Computed values

crystal  space group  case  method  remark  result  experimental value
CaNiN  P42/mmc  -  DFT-PBEsol  -  V/N 14 Å^3/atom  volume 14.98 Å³/atom (diffraction)
tetragonal Al2B3N5  No. 119  P = 2.5 GPa  DFT-r2SCAN  -  calculated E_g 3.1 eV  -
K2AuH  R-3m  -  DFT-r2SCAN  doubtful  m_e* 0.45 mₑ  -
cubic Ba4O3  No. 215  -  DFT-r2SCAN  -  m_e* 0.30 mₑ  -
orthorhombic Hf3NbN4  No. 25  -  SevenNet-0 (machine-learned potential)  -  VRH shear modulus G 118.6 GPa; Hill Young's modulus E_H 311.2 GPa; polycrystalline Poisson's ratio ν (Hill average) 0.312; polycrystalline longitudinal sound velocity 6.000 km/s; transverse wave speed c_T in a polycrystalline solid 3.139 km/s; Debye temperature (elastic) 459.2 K  -
trigonal YAgTe2  No. 156  -  DFT-r2SCAN  -  formation energy from the elements -1.1 eV atom⁻¹  -
cubic NaAg3HfS4  No. 215  applied [001]–[110] shear of +1.12%  DFT-r2SCAN  -  calculated direct gap E_g,dir 2.202 eV  -
monoclinic Ba2V3O9  No. 4  under uniaxial strain of +2.25% in the [001] direction  MS-PBEl  -  total magnetic moment per atom 0.1 μB/atom  -
MgY2HfO6  R-3  -  r²SCAN-L  -  m_e* 0.75 mₑ  -
tetragonal Sr3Al2O6  No. 139  -  DFT (LDA)  -  V/N 12 Å^3/atom  -
rhombohedral Li4CaBi2  No. 166  in the Li4CaSb2 lattice  DFT-PBEsol  -  mean distance to the closest neighbouring atom 2.812 angstrom; average of the 10 shortest interatomic distances from the Bi site 2.976 angstrom  -
MgTa3B8  P6/mmm  -  DFT-HSE06  -  density of states within about 0.4 eV of the Fermi energy 0.205 states/eV per atom  -
tetragonal Ga2SiS  No. 122  under uniaxial strain of +1% in the [100] direction  r²SCAN-L  -  strain energy per atom 0.513 meV atom⁻¹; uniaxial stress (tension positive) 0.686 GPa  -
trigonal RuMoSi4C6  No. 156  -  PET-OMat-S (machine-learned potential)  -  VRH shear modulus G 99.59 GPa; Hill Young's modulus E_H 257.0 GPa; elastic constant C11 334.4 GPa; elastic constant C12 112.3 GPa; elastic constant C13 134.9 GPa; elastic constant C33 421.1 GPa  -
tetragonal K2CsOBr  No. 123  -  DFT-r2SCAN  -  frequency of the lowest Γ-point optical mode (negative values denote imaginary frequencies) -31.70 cm⁻¹  -
cubic V6PtGa  No. 200  -  PET-OMat-S (machine-learned potential)  -  polycrystalline longitudinal sound velocity 5.755 km/s; transverse wave speed c_T in a polycrystalline solid 2.973 km/s; Debye temperature (elastic) 413.1 K  -
tetragonal WMn2Pt  No. 123  under uniaxial strain of +0.8% in the [110] direction  PET-OMat-S (machine-learned potential)  without LO-TO splitting  highest optical phonon frequency at Γ 239 cm⁻¹  -
Na3LiH4Se4  P1  -  DFT-HSE06  -  calculated E_g 3.7 eV  -
wolframite InTaO4  P2/c  -1% uniaxial strain along [010]  DFT-r2SCAN  -  low-frequency dielectric constant 17  -
orthorhombic Na5LiTePo2  No. 44  -  PET-MAD-S 1.6 (machine-learned potential)  -  VRH shear modulus G 10.32 GPa; Hill Young's modulus E_H 26.09 GPa; Γ-point frequency of the computational cell's topmost phonon branch 237.2 cm⁻¹; mixing energy relative to Na6TePo2 and Li6TePo2 in the Immm structure 14.76 meV atom⁻¹; polycrystalline Poisson's ratio ν (Hill average) 0.264; polycrystalline longitudinal sound velocity 2.891 km/s  -
hexagonal ordered LuCl1.5I1.5  No. 174  -  PET-MAD-S 1.6 (machine-learned potential)  -  VRH shear modulus G 8.75 GPa; Hill Young's modulus E_H 21.82 GPa; elastic constant C11 11.32 GPa; elastic constant C12 3.48 GPa; elastic constant C13 17.79 GPa; elastic constant C33 103.7 GPa  -
trigonal Ti2V4CN5  No. 156  in the Ti2W4CN5 lattice  DFT-r2SCAN  -  mean distance to the closest neighbouring atom 2.145 angstrom; average of the 6 shortest interatomic distances from the V site 2.148 angstrom  -
rhombohedral ordered Cd0.6Hg0.4S0.8Se0.2  No. 160  -  DFT-HSE06  -  calculated E_g 1.0 eV  -
SbAlF6  R-3  -  DFT-HSE06  -  V/N 15 Å^3/atom  -